First-principles data

Q: What does MACE-MPA-0 (machine-learned potential) give for rhombohedral MnHfO3 (#161) (remark: not the ground state)?
A: The bulk modulus is 171 GPa.

Q: What does SevenNet-l3i5 (machine-learned potential) give for K2BiPb3 (R-3m)?
A: The energy of formation is -0.25 eV/atom.

Q: What does DFT (r2SCAN) give for γ-MoC?
A: The lowest optical phonon at the zone centre (negative if imaginary) is 509.3 cm⁻¹.

Task: estimate the DFT-PBE result for Fe (I4/mmm) (-3% biaxial strain in the (100) plane, other dimensions held).
Answer: density of states within about 0.4 eV of the Fermi level 1.276 states/eV per atom, largest spin moment on one atom 1.317 μB and mean in-plane stress, positive in tension -17.53 GPa
In experiments on unstrained Fe (γ, Fm-3m), the ordered moment is 0.7 μB (for Fe, neutron diffraction).

Q: What does DFT-PBE give for tetragonal MnAu2 (#139)?
A: The volume is 17.0 Å³/atom.

Q: What does DFT (LDA) give for monoclinic CoPd2NiGe4 (#6)?
A: The elastic Debye temperature is 363.7 K.

Q: What does DFT-PBE give for InYAl2N4 (P-42m) (+1.5% biaxial strain in the (110) plane)?
A: The strain normal to the (110) plane is -1.016 %.

Task: estimate the PET-MAD-S 1.6 (machine-learned potential) result for triclinic ordered Ga0.625Al0.375N (#1).
Answer: volume 11.0 Å³/atom

Task: estimate the WC result for zinc-blende GeC (biaxially strained by -0.75% in the (110) plane).
Answer: volume 12.0 Å³/atom

Q: What does DFT-PBE give for Pd (Fm-3m)?
A: The bulk modulus is 168 GPa.
In experiments on it, the bulk modulus is 180.8 GPa (300 K).

Q: What does DFT (r2SCAN) give for trigonal ordered CuIn0.5Al0.5O2 (#164)?
A: The theoretical band gap is 1.04 eV.

Task: estimate the revPBE+D3(BJ) result for CrB-type CaSi (#63) (remark: doubtful).
Answer: mean Fermi velocity 3.462 10⁵ m/s

Q: What does HSE06@PBE give for a sheet of LiBiCl4 (-0.75% biaxial strain in its plane)?
A: The theoretical band gap is 3.86 eV.

Q: What does optB88-vdW give for trigonal Sn3SSe5 (#156) (remark: without LO-TO splitting)?
A: The top optical phonon is 285 cm-1.

Q: What does DFT-PBEsol give for Al2AsSb (R3m) (at 2 GPa)?
A: The lattice constant a is 4.145 Å, the lattice constant c is 20.37 Å, the density is 4.119 g/cm³, the mean distance to the nearest neighbour is 2.494 Å and the mean distance from the As site to its 4 nearest neighbours is 2.486 Å.

Task: estimate the PW91 result for Na3Cl2Br (P-6m2) (-3% biaxial strain in the (0001) plane).
Answer: volume 23.4 Å³/atom

Task: estimate the BLYP result for monoclinic TiMoAl4 (#13).
Answer: density of states within about 0.4 eV of the Fermi level 0.690 states/eV per atom

Task: estimate the DFT (r2SCAN) result for NaScF4 (P-6) (-1% biaxial strain in the (11-20) plane) (remark: doubtful).
Answer: mean electron mass 6.88 m_e

Q: What does PET-OMat-S (machine-learned potential) give for SnO2 (Fd-3m)?
A: The volume is 15.5 Å³/atom.
As measured, SnO2 (P42/mnm) has a volume of 11.92 Å³/atom (diffraction).

Q: What does DFT (r2SCAN) give for rhombohedral ordered Ga0.6Al0.4As (#160)?
A: The hole mass (harmonic mean over directions) is 0.181 m_e.

Task: estimate the DFT-PBE result for rhombohedral LiBTe2 (#160).
Answer: lowest optical phonon at the zone centre (negative if imaginary) 26.65 cm⁻¹

Q: What does vdW-DF-cx give for trigonal Ba3SiSe (#156)?
A: The energy of formation is -0.95 eV/atom.

Task: estimate the PET-MAD-S 1.6 (machine-learned potential) result for Ru.
Answer: elastic constant C44 131.4 GPa
Experimentally, it has a C44 of 181 GPa.

Q: What does SevenNet-l3i5 (machine-learned potential) give for orthorhombic CaZrMn2Co2 (#44) (biaxially strained by +2% in the (001) plane)?
A: The volume is 15.0 Å³/atom.

Q: What does MACE-MPA-0 (machine-learned potential) give for Ta5Nb2Ru7 (P4/mmm)?
A: The volume is 16.2 Å³/atom.

Q: What does MACE-MPA-0 (machine-learned potential) give for TaZr2GeO8 (P-4m2) (remark: without LO-TO splitting)?
A: The top optical phonon is 667 cm-1.

Task: estimate the DFT-PBEsol result for InGaPSb (Pm) (-0.75% uniaxial strain along [100]).
Answer: lattice constant a 5.946 Å, lattice constant b 4.230 Å, lattice constant c 8.503 Å, density 5.238 g/cm³, mean distance to the nearest neighbour 2.504 Å and shortest distance from Sb to its first shell of neighbours 2.598 Å

Task: estimate the optB88-vdW result for monoclinic ordered CsGeBr1.5I1.5 (#8).
Answer: theoretical smallest direct gap 0.608 eV

Task: estimate the HSE06@PBE result for rhombohedral ZrSi2N4 (#160) (at the lattice parameters of GeSi2N4).
Answer: theoretical band gap 3.30 eV

Task: estimate the DFT-PBE result for hexagonal RbLi4La (#191).
Answer: density of states within about 0.2 eV of the Fermi level 0.868 states/eV per atom

Q: What does DFT-PBEsol give for Ruddlesden–Popper Li2SrNb2O7 (#139) (biaxially strained by +2% in the (001) plane)?
A: The volume is 11.8 Å³/atom.
As measured, unstrained Li2SrNb2O7 (I4/mmm) has a volume of 11.76 Å³/atom (diffraction).

Q: What does PET-OMat-S (machine-learned potential) give for tetragonal PbGeC2 (#115) (-2% uniaxial deformation along [110])?
A: The energy relative to the unstrained cell is 2.841 meV/atom and the uniaxial stress, positive in tension is -2.961 GPa.